Crystal, Space group, Case, Functional, Calculated bandgap [eV], experiment
CrAs, Pnma, "(100) surface, 8.4 Å film", r2SCAN, 0.0, "bulk CrAs (MnP type, Pnma): band gap 0 eV (a metal, no gap)"
B1 MgO, -, -, RPBE, 4.1, band gap 7.7 eV (rock salt)
PtNa2H6(110) surface, Fm-3m, slab thickness = 7.7 Å, HSE06@PBE, 4.7, -
Au2Sc(001) surface, I4/mmm, slab thickness = 8.8 Å, WC, 0.0, -
AlBa2As(010) surface, Amm2, slab thickness = 12.7 Å, PBE, 0.0, -
ordered Sn0.5Ge0.5Se0.5S0.5, Pm, -, GW (G₀W₀@PBE), 1.0, -
ordered In0.5Al0.5S0.5Te0.5, C2, -, revTPSS, 0.2, -
ZrSe3, P21/m, "2D form, 2-layer", r2SCAN+D3(BJ), 0.7, "bulk ZrSe3 (ZrSe3 type, P21/m): optical gap 1.25 eV"
Cd2Zn3Se4Te, Imm2, -, LAK, 1.2, -
PbSb2O6-type SrSb2O6, P-31m, -, HSEsol, 4.6, "band gap 5.0 eV (powder, optical)"
LaAlNb2O8, Cm, -, r2SCAN, 3.4, -
cuprite (Cu2O), -, -, HSEsol, 2.1, band gap 2.0 eV (bulk)
ordered Sc0.5In0.5N, P4/mmm, -, HSE06, 1.5, -
AlYO3, R-3c, -, HSE06@PBE, 7.0, -
ordered Hf0.5Zr0.5S1.5Te0.5, Cm, "2D form, 3-layer", rVV10, 0.0, -
ordered In0.5Ga0.5N, P3m1, -, r2SCANh, 1.5, "In0.5Ga0.5N (alloy, wurtzite, P63mc): band gap 1.75 eV (film, 295 K, optical absorption)"